Compound & Symmetry & Method & Remark & Result & experimental value \\
\hline
alpha-molybdenum trioxide & - & MS2 & without LO-TO splitting & ω$_{max}$(Γ) 1047 1/cm & highest zone-centre phonon = 1004 cm⁻¹ (298 K, b_u Mo-O1 stretch, infrared spectroscopy) \\
NbNi$_3$ & Pmmn & BLYP & - & heat of formation -0.31 eV atom⁻¹ & formation enthalpy = -130 kJ/mol, or -0.33 eV per atom (give or take 0.049, by calorimetry) \\
ZnCr2O4 & Fd-3m & RPBE & - & ion-clamped dielectric constant 5.87 & - \\
B2 cesium iodide & - & HSE06 & - & highest zone-centre mode frequency (LO/TO splitting included) 81.1 1/cm; ω$_{LO}$(q → 0) 81.1 1/cm & zone-centre LO phonon = 90 cm⁻¹ (CsCl type) \\
L12 YbIn$_3$ & - & r2SCAN+D3 & - & a-axis lattice constant 4.569 Å & a = 4.611 Å (diffraction) \\
hcp titanium & - & HSE06 & - & a-axis lattice constant 2.927 Å; c 4.632 Å & a = 2.95, c = 4.69 Å (hcp, 298 K) \\
Cs$_2$HgCl$_4$ (cesium tetrachloromercurate) & Pnma & r2SCAN & - & aggregate shear modulus 3.37 GPa; isotropic Young's modulus 9.11 GPa; ν$_{iso}$ 0.352; elastic tensor component C$_{11}$ 32.0 GPa; elastic tensor component C$_{12}$ 7.5 GPa; elastic tensor component C$_{13}$ 6.5 GPa & - \\
KPb$_2$Cl$_5$ (potassium lead chloride) & P2$_1$/c & vdW-DF3-opt2 & it relaxed far from the starting structure & aggregate shear modulus 12.6 GPa; isotropic Young's modulus 33.0 GPa; ν$_{iso}$ 0.303; elastic tensor component C$_{11}$ 47.1 GPa; elastic tensor component C$_{12}$ 23.1 GPa; elastic tensor component C$_{13}$ 23.1 GPa & shear modulus = 11.1 GPa (monoclinic, G55 component), Young's modulus = 24.9 GPa (single crystal, E2, along axis 2, approximate) \\